{"formula": "AlN (aluminum nitride)", "sg": "F4̄3m, no. 216", "case": "at a pressure of 6 GPa", "measured": "AlN (P63mc) at ambient pressure: volume 10.43 Å³/atom (diffraction)", "xc": "LDA", "volume [Å³/atom]": 9.9}
{"formula": "Sc₂InS", "sg": "R3m, no. 160", "case": "[0001], [11̄00] shear strain component = +1.12%", "xc": "N12", "density of states within about 0.2 eV of the Fermi level [states/eV per atom]": 0.557, "mean Fermi velocity [10⁵ m/s]": 3.481, "energy relative to the unstrained cell [meV/atom]": 0.451, "shear stress [GPa]": 0.652}
{"formula": "ThNI (thorium nitride iodide)", "case": "nanosheet", "xc": "HSE06", "calculated band gap [eV]": 3.81}
{"formula": "CoPtGa₈", "sg": "Cmmm, no. 65", "case": "in the CoPtSn₈ lattice", "xc": "PBEsol", "density of states within about 0.2 eV of the Fermi level [states/eV per atom]": 0.634}
{"formula": "K2MnCl4Br2", "sg": "I4/mmm", "case": "+1.2% uniaxial strain along [001]", "xc": "evGW0@r2SCAN", "calculated band gap [eV]": 3.18}
{"formula": "GeTe₂ (germanium ditelluride)", "sg": "Pa3̄, no. 205", "xc": "r²SCAN", "volume [Å³/atom]": 31.2}
{"formula": "C₁₅H₁₀O₂", "sg": "P1̄, no. 2", "xc": "r2SCAN-L", "hole mass (harmonic mean over directions) [m_e]": 2.466}
{"formula": "FeNi₂Ga", "sg": "Fm3̄m, no. 225", "case": "noncollinear tetrahedral spin configuration", "xc": "optB86b-vdW", "calculated band gap [eV]": 0.00}